Simulation summary

[SevenNet-l3i5 (machine-learned potential)] Y6Rh2Al5ZnGe4 (Amm2, #38): volume = 19.7 Å³ per atom
[DFT-HSE06] HoIn2O4Cl (P4/mmm, #123): largest spin moment on one atom = 3.962 μB
[DFT-r2SCAN] La3Pt3InGaSn (Pm, #6), -4.5% equibiaxial strain in (100): volume = 22.3 Å³ per atom
[r²SCAN+D3(BJ)] Bi2OS2 (P4/nmm, #129), -1.5% equibiaxial strain in (001): computed smallest direct gap = 1.172 eV [experimental value: unstrained Bi2OS2 (tetragonal layered, CeOBiS2 type, P4/nmm): band gap = 0.99 eV (powder, diffuse reflectance)]
[DFT-PBEsol] LaCu4Sn2 (I4/mcm, #140): energy of formation = -0.30 eV per atom
[DFT-r2SCAN] Al6AsP5 (Cm, #8): energy of formation = -0.73 eV per atom
[MACE-MPA-0 (machine-learned potential)] VMo2O8 (P-3m1, #164) (remark: doubtful: it relaxed to a cell whose proportions differ from the given one's by over 8%): shear modulus (Hill average) = 15.42 GPa, Young's modulus (Hill average) = 37.00 GPa, Poisson's ratio (Hill average) = 0.200, longitudinal speed of sound in a polycrystal = 3.631 km/s, transverse speed of sound in a polycrystal = 2.224 km/s, elastic Debye temperature = 279.1 K
[DFT-PBEsol] Sr2Ca4SeTe5 (C2/m, #12), under uniaxial strain of -1% in the [010] direction: computed band gap = 1.40 eV
[DFT-r2SCAN] BiNbO4 (I41/a), on the lattice of BiVO4: computed smallest direct gap = 3.265 eV [experimental value: BiNbO4 (P-1): optical gap = 3.36 eV (at an unstated temperature, by diffuse reflectance, on a polycrystal)]
[revTPSS] YPd5Se (P4/mmm, #123): reflectance at 589 nm = 53.97 %, refractive index at 193 nm = 1.363, extinction coefficient at 193 nm = 1.649
[DFT-HSE06] CrSn2TaO8 (Immm, #71): energy of formation = -2.16 eV per atom
[DFT (LDA)] Pb2IrO4 (I4/mmm, #139): energy of formation = -1.18 eV per atom
[PBEsol+SOC] ZrAuF6 (Fm-3m): density of states within about 0.2 eV of the Fermi level = 0.794 states/eV per atom
[DFT-PBEsol] ordered Sb2S0.5Se2.5 (C2/m, #12): density of states within about 0.2 eV of the Fermi level = 0.158 states/eV per atom
[DFT-r2SCAN] V3HfCN3 (P4/mmm, #123): density of states within about 0.2 eV of the Fermi level = 0.805 states/eV per atom, spin polarisation near the Fermi level = 68.51 %, largest spin moment on one atom = 1.544 μB
[SevenNet-l3i5 (machine-learned potential)] Mg2GaAl3O8 (R3m, #160) (remark: without LO-TO splitting): top optical phonon = 739 cm⁻¹
[RS-DDH] CaSnCl4 (C2/m, #12), +2.4% equibiaxial strain in (100): computed band gap = 4.64 eV
[mBEEF] Mg4IrPtAl2 (P-6m2, #187), under 2 GPa: density of states within about 0.2 eV of the Fermi level = 0.419 states/eV per atom
[PBEsol+DMFT] LiZrPdAl (P4_2/mmc, #131): largest lasting moment of a d shell in the paramagnet = 0.021 μB, largest instantaneous moment of a d shell = 0.776 μB, mass enhancement of the quasiparticles = 1.007
[DFT-r2SCAN] Co4NiVS8 (R3m, #160): largest spin moment on one atom = 2.127 μB
[PET-OMAD-S (machine-learned potential)] ordered Ta0.5Nb0.5As (Cm, #8): volume = 17.5 Å³ per atom
[MACE-MPA-0 (machine-learned potential)] CoNiGa2 (P4/mmm, #123), P4/mmm configuration, 33% heteroatomic pairs (remark: doubtful: it relaxed to a cell whose proportions differ from the given one's by over 8%): volume = 12.2 Å³ per atom
[DFT-HSE06] Ca6In2O (Fm-3m, #225), -1% equibiaxial strain in (110): volume = 27.5 Å³ per atom
[r²SCAN-L] CaZrTi2O7 (C2): mean electron mass = 2.86 electron masses